[r2SCAN] Fr2CsBiH2F4 (space group I4/mmm): conduction-band effective mass = 1.07 m_e
[mBEEF] rhombohedral MgBa4Se5 (space group R-3m, No. 166): E_form = -2.0 eV/atom
[r2SCAN] triclinic Al5Cd (space group P-1, No. 2) (remark: doubtful: the cells may differ in a second way, such as a distortion that only some of them made, so their differences needn't come from the stated change): N(E) within ~0.2 eV of E_F = 0.316 states/eV per atom
[r2SCAN+D3(BJ)] rhombohedral WSSe (space group R3m, No. 160), under 2 GPa: average volume per atom = 18 Å3/atom
[r2SCAN] rhombohedral ordered HgSe0.25Te0.75 (space group R3m, No. 160): E_form = -0.2 eV/atom
[HSE12] orthorhombic Al3BP3As (space group Pmm2, No. 25): theoretical smallest valence-to-conduction band gap at the same k-point = 1.744 eV
[PBEsol] monoclinic Au2RbCs3AsP (space group Pm, No. 6): direction-averaged hole mass m_h (harmonic mean) = 0.950 m_e, G_VRH = 6.68 GPa, Young's modulus (Voigt–Reuss–Hill average) = 17.90 GPa, ν (Hill average) = 0.340, longitudinal wave speed c_L in a polycrystal = 2.126 km/s
[MS-PBEl] rhombohedral Bi2HfBa (space group R-3m, No. 166), -1% isotropic strain within the (0001) plane: N(E) within ~0.2 eV of E_F = 0.242 states/eV per atom, average v_F = 6.101 10⁵ m/s, strain energy = 1.535 meV/atom, mean in-plane normal stress in the tension-positive convention = -0.627 GPa
[LDA] rocksalt WN: average volume per atom = 10 Å3/atom [experiment: WN (P-6m2): volume = 10.23 Å³/atom (diffraction)]
[HSE06] monoclinic VZr2CN2 (space group Cm, No. 8): N(E) within ~0.2 eV of E_F = 0.566 states/eV per atom
[LDA] tetragonal GaB2N2P (space group I-4m2, No. 119): conduction-band effective mass = 0.40 m_e
[SevenNet-l3i5+D3(BJ) (machine-learned potential)] monoclinic PNO2F6 (space group C2/m, No. 12), under 2 GPa (remark: without LO-TO splitting): maximum zone-center phonon frequency (no LO-TO splitting) = 2421 cm^-1
[rVV10] trigonal InGeS3 (space group P-31m, No. 162): lowest optical phonon frequency at Γ (imaginary shown as negative) = 46.65 cm^-1
[SG4] orthorhombic MgCdSSe (space group Pmm2, No. 25): average volume per atom = 25 Å3/atom
[HSE06] tetragonal Be4CsP3 (space group P4/mmm, No. 123), +2% strain applied along the [100] axis: theoretical band gap = 1.4 eV
[r2SCAN+SOC] tetragonal Sc2Te (space group I4/mmm, No. 139), +3% isotropic strain within the (001) plane: N(E) within ~0.2 eV of E_F = 1.035 states/eV per atom, strain energy = 14.77 meV/atom, mean in-plane normal stress in the tension-positive convention = 3.286 GPa